Formula; Symmetry; Theory; Remark; Result; experimental value
VO2(B); C2/m; r2SCAN+U+rVV10; -; "max. atomic moment 1.05 Bohr magnetons; magnetic polarization J 0.34 T; magnitude of the spin polarization at the Fermi level 100 %; energy gain of the FM state over the most stable alternative spin configuration 7 meV per magnetic atom"; -
tetragonal NiRh2 intermetallic; I4/mmm, tetragonal; r2SCAN; the magnetic order is undecided; "max. atomic moment 1.02 Bohr magnetons; magnetic polarization J 0.76 T; magnitude of the spin polarization at the Fermi level 1 %; energy gain of the FM state over the most stable alternative spin configuration 2 meV per magnetic atom"; -
monoclinic potassium manganese oxide (KMnO2); C2/m, monoclinic; r2SCAN+U; -; "max. atomic moment 3.33 Bohr magnetons; magnetic polarization J 0.00 T; energy gain of the FM state over the most stable alternative spin configuration -41 meV per magnetic atom"; -
triclinic palladium platinum tantalum fluoride (Pd8Pt7TaF48); P-1, triclinic; r2SCAN0; the magnetic order is undecided; "max. atomic moment 1.51 Bohr magnetons; magnetic polarization J 0.20 T; energy gain of the FM state over the most stable alternative spin configuration 2 meV per magnetic atom"; -
monoclinic scandium zirconium oxide (Sc4ZrO); C2/c, monoclinic; r2SCAN; the magnetic order is undecided; "max. atomic moment 0.15 Bohr magnetons; magnetic polarization J 0.00 T; magnitude of the spin polarization at the Fermi level 0.00 %; energy gain of the FM state over the most stable alternative spin configuration -4 meV per magnetic atom"; -
hexagonal SmMn6Sn6 intermetallic; P6/mmm, hexagonal; r2SCAN; "4f moments left out; the magnetic order is undecided"; "max. atomic moment 3.81 Bohr magnetons; magnetic polarization J 0.95 T; magnitude of the spin polarization at the Fermi level 20 %; energy gain of the FM state over the most stable alternative spin configuration 2 meV per magnetic atom"; SmMn6Sn6 (Immm): saturation moment per atom = 1 μB (2 K, magnetization isotherms)
NiAs-type manganese antimonide; -; r2SCAN; -; "max. atomic moment 3.88 Bohr magnetons; magnetic polarization J 1.00 T; magnitude of the spin polarization at the Fermi level 4 %; energy gain of the FM state over the most stable alternative spin configuration 80 meV per magnetic atom"; ordered moment = 3.3 μB (NiAs type, powder, for Mn, 293 K, magnetic form factor extrapolated to zero scattering vector, neutron diffraction), saturation magnetisation = 0.892 T (298 K)
orthorhombic cerium copper silicide (CeCuSi2); Cmcm, orthorhombic; r2SCAN; -; "max. atomic moment 0.90 Bohr magnetons; magnetic polarization J 0.00 T; magnitude of the spin polarization at the Fermi level 0.00 %; energy gain of the FM state over the most stable alternative spin configuration -4 meV per magnetic atom"; -